| Crystal | Space group | Case | experiment | Theory | Remark | Longitudinal speed of sound in a polycrystal [km/s] | Transverse speed of sound in a polycrystal [km/s] | Elastic Debye temperature [K] |
|---|---|---|---|---|---|---|---|---|
| InAl₂GaAs₂PSb | Pm | - | - | DFT (PBEsol) | - | 4.876 | 2.714 | 308.1 |
| Mo₂Ta₂CN | Imm2 | - | - | DFT (PBEsol) | - | 6.246 | 3.539 | 504.2 |
| Pb₂SnIr₃ | R32 | - | - | DFT (PBEsol) | - | 3.838 | 1.868 | 229.4 |
| rock-salt SnAs | Fm-3m | at 2 GPa | SnAs (Fm-3m) at ambient pressure: Debye temperature = 235 K (calorimetric) | PET-OMAD-S (machine-learned potential) | - | 4.103 | 2.087 | 246.0 |
| Mn5As | Cmmm | - | - | DFT (PBEsol) | doubtful | 6.224 | 3.324 | 494.6 |
| Ga₂InP₂As | Imm2 | - | - | DFT (PBEsol) | - | 5.164 | 2.939 | 344.2 |
| ScPd | Pm-3m | - | Debye temperature = 310 K (CsCl type, calorimetric, extrapolated to 0 K) | PET-OMAD-S (machine-learned potential) | - | 4.731 | 2.247 | 290.5 |
| InCaICl₂ | Cmc2₁ | - | - | DFT (PBEsol) | - | 2.672 | 1.520 | 160.3 |
| Be₂MgSe₂S | Cc | - | - | DFT (PBEsol) | - | 5.824 | 3.169 | 397.3 |
| AlCoPt₂ | P4/mmm | - | - | DFT (PBEsol) | - | 4.945 | 2.618 | 366.1 |
| BaSr2Au3O6 | C2/m | - | - | DFT (PBEsol) | - | 3.346 | 1.397 | 172.1 |
| Cd₃MgSeTeS₂ | Amm2 | - | - | DFT (PBEsol) | - | 3.870 | 1.783 | 198.5 |
| RbLiSO4 | F-43m | - | - | SevenNet-0 (machine-learned potential) | - | 4.607 | 2.226 | 290.0 |
| In2AlGa3As4P2 | Cm | - | - | DFT (PBEsol) | - | 4.915 | 2.767 | 319.5 |
| Lu3AlN | Pm-3m | - | - | PET-OMAD-S (machine-learned potential) | - | 4.353 | 2.619 | 321.1 |
| InPdIr | C2/m | - | - | DFT (PBEsol) | - | 4.467 | 2.138 | 284.6 |
| Ru₄CrNb₃ | Im-3m | - | - | PET-OMat-S (machine-learned potential) | - | 5.079 | 1.847 | 250.2 |
| MoW3C4 | Cm | - | - | DFT (PBEsol) | - | 5.235 | 2.738 | 410.9 |
| Mo₂W₂NbTa₃ | I4mm | - | - | DFT (PBEsol) | - | 4.964 | 2.445 | 321.7 |
| W₄InAlCu₂O₁₆ | C2 | - | - | DFT (PBEsol) | - | 5.335 | 2.681 | 402.9 |
| Ta3NbMn2 | Fmm2 | - | - | DFT (PBEsol) | - | 4.521 | 1.690 | 228.9 |
| LiVOsSn | F-43m | - | - | PET-MAD-S 1.6 (machine-learned potential) | - | 4.458 | 1.738 | 238.6 |
| GaAl₂Co₃ | P-3m1 | - | - | DFT (PBEsol) | - | 6.802 | 3.817 | 563.5 |
| AgLi₃Sr₂Ba₂As₄ | Imm2 | - | - | DFT (PBEsol) | - | 4.211 | 2.567 | 289.3 |